Simulation summary

Crystal & Space group & Case & Functional & Remark & Result & expt. \\
\hline
BiGaO3 & I4/mcm & - & mBJ & - & theoretical band gap 2.4 eV & - \\
SnS₂ & - & 2D sheet, +2% in-plane biaxial strain & PBE+D3 & - & electron affinity 5.3 eV & - \\
NiO & P4₂/mmc & - & PET-OMat-S (machine-learned potential) & without LO-TO splitting & highest phonon wavenumber at q = 0 (without LO–TO splitting) 659 cm-1 & NiO (R-3m): highest zone-centre phonon = 398.6 cm⁻¹ (295 K, infrared reflectivity) \\
clausthalite (PbSe) & - & - & PET-MAD-S 1.6 (machine-learned potential) & - & bulk modulus B_0 48 GPa & bulk modulus = 54 GPa (clausthalite) \\
Te-I & - & +1.6% [11-20] uniaxial strain & PBE+D3(BJ) & - & lowest optical phonon frequency at Γ (imaginary shown as negative) 80.20 cm-1 & - \\
BaCdOS & Cmcm & - & r2SCAN+D3(BJ)-ATM & - & average electron effective mass 0.26 m₀ & - \\
MnAuAs & P4/nmm & - & DFT-LDA & not the ground state & maximum local spin moment 3.351 Bohr magnetons & - \\
tetragonal MoSi₂ & - & ε_biax = +1.5% in the (110) plane & DFT (PBE) & - & electronic DOS in a window of about ±0.2 eV centered on the Fermi energy 0.095 states/eV per atom; strain energy 9.359 meV atom⁻¹; mean in-plane stress σ_∥ (positive = tensile) 7.223 GPa & - \\
C₅Si₃ & P3m1 & - & DFT (PBEsol) & - & electronic DOS in a window of about ±0.2 eV centered on the Fermi energy 0.154 states/eV per atom & - \\
BaSrHfSnO6 & P4/n & - & LAK & doubtful: it includes the strain energy of another functional's geometry & ΔH_f -3.2 eV/atom & - \\
PtIrSi₂ & Pmn2₁ & - & PET-OMAD-S (machine-learned potential) & - & G_VRH 86.62 GPa; polycrystalline Young's modulus (Hill) 228.1 GPa; ν_H 0.317; longitudinal wave velocity of the polycrystalline aggregate 5.032 km s⁻¹; polycrystalline shear wave velocity 2.606 km s⁻¹; Debye temperature from elastic constants 356.7 K & - \\
Y5Mn4Rh11B4 & P4/mmm & - & DFT (PBE) & - & ΔH_f -0.5 eV/atom & - \\
NbAsP & Cm & - & DFT (PBEsol) & - & shortest As–neighbor distance in the first coordination shell 2.409 Å; longest As–X distance (X = first-shell neighbor) 3.344 Å & - \\
W₂Nb & Fmmm & - & DFT (PBE) & - & longest Nb–X distance (X = first-shell neighbor) 2.820 Å & - \\
ordered Hf₀.₅Zr₀.₅GeO₄ & I-4 & -3% biaxial strain parallel to (001), zero out-of-plane strain & r2SCAN meta-GGA & - & theoretical min. direct gap 5.307 eV & - \\
MnCoNiAl & P4mm & - & SevenNet-l3i5 (machine-learned potential) & - & volume per atom 12 A^3/atom & - \\
AlGaInAs₃ & P1 & - & DFT (PBEsol) & - & ΔH_f -0.3 eV/atom & - \\
In₂AlP₂As & I-4m2 & - & r2SCAN+D3(BJ) & - & theoretical band gap 1.4 eV & - \\
MoNbN₂ & P-3m1 & - & PET-OMat-S (machine-learned potential) & - & lowest optical phonon frequency at Γ (imaginary shown as negative) 161.6 cm-1 & - \\
PtTi₂Se₂Te₄ & P3m1 & - & rev-vdW-DF2 & - & electronic DOS in a window of about ±0.2 eV centered on the Fermi energy 0.506 states/eV per atom & - \\
ordered Sc₀.₂₅In₀.₂₅Al₀.₂₅Ga₀.₂₅N & Imma & +1.6% biaxial strain parallel to (010), zero out-of-plane strain & DFT (PBEsol) & - & strain energy 8.227 meV atom⁻¹; mean in-plane stress σ_∥ (positive = tensile) 7.956 GPa & - \\
ordered W₀.₂₅Mo₀.₇₅S₀.₂₅Te₁.₇₅ & Pm & - & r2SCAN meta-GGA & - & electronic DOS in a window of about ±0.4 eV centered on the Fermi energy 0.278 states/eV per atom & - \\
Ir₆ZrBaSi₄ & P6/mmm & - & PET-OMat-S (machine-learned potential) & - & volume per atom 17 A^3/atom & - \\
ordered InP₀.₅As₀.₅ & Ima2 & - & PBE+D3 & doubtful: it includes the strain energy of another functional's geometry & energy relative to the ordered R3m structure -0.599 meV atom⁻¹ & - \\